* Ni2La3N6 (I4/mmm, No. 139), lattice fixed to that of La3Ni2O6: AM05 theoretical E_gap 0.0 eV
* GaY3O6 (R3, No. 146): MS1 theoretical smallest valence-to-conduction band gap at the same k-point 4.922 eV [measured: GaY3O6 (Cmc21): band gap = 5.49 eV (powder, UV-visible absorption)]
* Rb2CdZnF6 (Fm-3m): DFT-HSE06 (remark: doubtful) harmonic mean of the directional hole effective masses 1.033 mₑ
* CdCu2SiS2Se2 (C2, No. 5): mBJ m_e* 0.23 mₑ
* MnSbS2Br (C2/m, No. 12): DFT-PBEsol (remark: doubtful: the gap is so narrow that the bands may be inverted) m_e* 0.94 mₑ
* SbGa3Se4Te2 (Cm), -0.8% uniaxial strain along [100]: DFT-PBEsol m_e* 0.46 mₑ
* Au2Ni3Ti (Cmmm, No. 65): DFT-r2SCAN E_f -0.2 eV/atom
* Pt2ZrSe3Te3 (P3m1, No. 156): rVV10 density of electronic states g(E) within roughly 0.2 eV on either side of the Fermi level 0.284 states/eV per atom, G_Hill 26.54 GPa, Young's modulus (Voigt–Reuss–Hill average) 66.77 GPa, C11 118.5 GPa, C12 35.45 GPa, C13 27.42 GPa
* ordered Ba0.5Sr0.5HfO3 (Fm-3m, No. 225): DFT-r2SCAN m_e* 0.49 mₑ
* Al6Se5S (P3m1), +3% biaxial strain in the (0001) plane: EV93 harmonic mean of the directional hole effective masses 0.660 mₑ
* CuCoTi4 (P4/mmm, No. 123): DFT-r2SCAN total magnetic moment per atom 0.1 μB per atom
* PdAgSn6 (R-3): DFT-r2SCAN E_f 0.0 eV/atom
* ScTe (scandium monotelluride) (P63/mmc, No. 194), +1.5% equibiaxial strain in (10-10): DFT-PBEsol atomic volume 25 Å^3/atom [measured: unstrained ScTe (P63/mmc): volume = 24.71 Å³/atom (293 K, diffraction)]
* MgZnHg2SeTe3 (Pmm2): SCAN0 theoretical E_gap 1.7 eV
* orthorhombic inverse perovskite Sr3SiO, [010], [001] shear strain component = +2.25%: DFT-r2SCAN m_e* 0.19 mₑ
* Ca2MgS3 (P-3m1): BLYP m_e* 0.51 mₑ
* Cs2AlH5 (P4/mmm): optB88-vdW m_e* 0.64 mₑ
* Al2ZnS2TeSe (P1, No. 1), lattice fixed to that of ZnGa2S2TeSe: DD-RSH-CAM theoretical smallest valence-to-conduction band gap at the same k-point 3.469 eV, median energy of optical excitations 6.952 eV
* GeSi7 (R-3m), +2.4% biaxial strain in the (0001) plane, other dimensions held: DFT-HSE06 theoretical E_gap 0.0 eV
* Al4B2N2As3P (P1, No. 1): GW (G₀W₀@r²SCAN) theoretical smallest valence-to-conduction band gap at the same k-point 1.110 eV, median energy of optical excitations 5.961 eV
* Pt2CoCr (P4/mmm, No. 123): PBEsol+DMFT largest persistent d-electron local moment in the paramagnet 2.786 Bohr magnetons, max. instantaneous d moment 3.259 Bohr magnetons
* MgCrIn4Se8 (R3m): DFT-PBEsol atomic volume 25 Å^3/atom
* Fe2Ca2N3 (C2/m, No. 12): BLYP density of electronic states g(E) within roughly 0.2 eV on either side of the Fermi level 0.644 states/eV per atom
* Au2U (Cmmm, No. 65), +2% equibiaxial strain in (001): DFT-HSE06 atomic volume 21 Å^3/atom [measured: unstrained Au2U (P-3m1): volume = 20.30 Å³/atom (diffraction)]